DFT results

Task: estimate the mBEEF result for the La$_{4}$SSe$_{5}$ (100) surface (space group Immm, no. 71) (slab thickness = 8.6 Å) (remark: doubtful: it includes the strain energy of another functional's geometry).
Answer: surface formation energy 0.6 J/m²

Q: What does r2SCAN give for an In-for-Ti substitution ($\mathrm{In_{Ti}}$) in ramsdellite-type O$_{2}$Ti (sublattice concentration 1/8)?
A: The unit-cell parameter a is 9.567 Å, the unit cell dimension b is 3.007 Å, the lattice parameter c is 4.942 Å, the average distance from the dopant site to its 6 nearest neighbors is 2.129 Å and the change in average atomic volume is 4.538 %.

Task: estimate the PBEsol+D3(BJ) result for the antifluorite Li$_{2}$O (110) surface (slab thickness = 14.6 Å).
Answer: CBM depth below vacuum 1.4 eV

Task: estimate the PBEsol result for Rh$_{4}$Ni intermetallic (space group I4/m, no. 87).
Answer: elastic stiffness constant C$_{33}$ 416.4 GPa, elastic stiffness constant C$_{44}$ 186.8 GPa, Poisson's ratio ν$_{H}$ in the Hill approximation 0.277, longitudinal sound velocity v$_{l}$ (polycrystalline) 6.304 km s⁻¹, speed of sound (shear waves, polycrystal) 3.500 km s⁻¹ and Debye temperature derived from elastic moduli 494.3 K

Q: What does r²SCAN+rVV10 give for the neutral Sb self-interstitial ($\mathrm{Sb_{i}}$) in potassium tin antimonide KSnSb (space group P6$_{3}$mc, no. 186) (24-atom host supercell) (remark: doubtful: the moment doesn't fit the electron count, so bands are partly filled on this k-mesh)?
A: The calculated max. energy gap near E$_{F}$ is 0.323 eV and the calculated HOMO-LUMO energy gap ΔE$_{HL}$ is 0.000 eV.
Experimentally, undoped KSnSb (P63mc) has an optical gap of 0.54 eV (from a Tauc plot for an indirect gap, at an unstated temperature, by diffuse reflectance).

Task: estimate the HSE06 result for an O-for-F substitution ($\mathrm{O_{F}}$) (2-fold site) in AgBF$_{5}$ (space group P4/n, no. 85) (doped with 2.5% oxygen).
Answer: mean density of states in a window of roughly ±0.4 eV centred on E$_{F}$ 0.163 states/eV per atom

Task: estimate the r2SCAN result for the OsSbTe (110) surface (space group P2$_{1}$/c, no. 14) (slab thickness = 8.9 Å).
Answer: mean nearest-neighbour distance 2.570 Å, separation of the film's two opposite outermost atomic planes 8.836 Å and separation of the closest pair of atoms 2.499 Å

Q: What does PBEsol give for the (100) facet of Mg$_{2}$Ir$_{2}$Al intermetallic (space group Immm, no. 71) (slab thickness = 7.8 Å)?
A: The surface formation energy is 1.9 J/m².

Q: What does r²SCAN+D3(BJ) give for Hf$_{4}$S$_{3}$Te$_{5}$ (space group Cm, no. 8)?
A: The alloy formation enthalpy from the P$\bar{3}$m1 parent compounds HfS$_{2}$ and HfTe$_{2}$ is 24.81 meV/atom.

Task: estimate the r2SCAN result for a N-for-O substitution ($\mathrm{N_{O}}$) in F$_{5}$OSn$_{2}$ (space group C2/m, no. 12) (sublattice concentration 1/4).
Answer: unit-cell parameter a 9.175 Å, unit cell dimension b 6.639 Å, lattice parameter c 8.212 Å, average distance from the dopant site to its 3 nearest neighbors 2.000 Å and change in average atomic volume -2.724 %

Q: What does HISS give for the (010) surface of Pd3Ge (space group Pnma) (3.9 Å film)?
A: The mean density of states in a window of roughly ±0.2 eV centred on E$_{F}$ is 0.327 states/eV per atom.

Task: estimate the MS1 result for a two-dimensional (2D) nanosheet of molybdenum telluride MoTe$_{2}$ (space group P6$_{3}$mc, no. 186) (number of layers: 1).
Answer: CBM depth below vacuum 3.8 eV
Experiment gives MoTe2 (P63/mmc) an electron affinity of 4.14 eV (film, 5.6 nm, UPS valence edge combined with the Tauc gap).